{"formula": "hexagonal FeGe", "sg": "P6/mmm", "case": "(101̄0) biaxial strain, ε = +3%", "xc": "r2SCAN", "remark": "without LO-TO splitting", "highest zone-center phonon frequency [cm⁻¹]": 298, "measured": "unstrained FeGe (cubic B20, P213): highest zone-centre phonon 290 cm⁻¹ (single crystal, far-infrared reflectivity)"}